DFT results

We ran rigid-ion Morse (force field) on rhombohedral barium nickel oxide (Ba3NiO4) (R-3c, #167) and found that its volume is 19 Å³ per atom. We ran SCAN+rVV10 on C20H28Br2O4 (P21/c) (at 4 GPa) and found that its hole mass (harmonic mean over directions) is 3.150 m_e. We ran hybrid DFT (HSE06) on monoclinic VBaAs2O8 (C2/m, #12) (+0.5% (001) biaxial strain) and found that its largest spin moment on one atom is 0.985 μB. We ran SCAN on tetragonal lutetium silver sulfide (LuAgS2) (I41md, #109) and found that its electron effective mass is 0.27 electron masses. We ran DFT (r2SCAN) on FeSi2 (P4/mmm) and found that its volume is 12 Å³ per atom. As measured, FeSi2 (P4/mmm) has a volume of 12.88 Å³/atom (diffraction). When trigonal intermetallic Fe2Pt7 (P-31m, #162) (ε_[0001] = +0.5%, uniaxial) is calculated with WC, the magnetic moment is 0.9 μB per atom. We ran DFT (PBEsol) on tetragonal intermetallic MnCu4Hg5 (P4/mmm, #123) (+1.2% (001) biaxial strain) and found that its volume is 16 Å³ per atom. When orthorhombic intermetallic NiAuSn8 (C222, #21) (-2% (001) biaxial strain) is calculated with DFT (PBEsol), the density of states within about 0.2 eV of the Fermi level is 0.385 states/eV per atom and the mean in-plane stress, positive in tension is -3.205 GPa.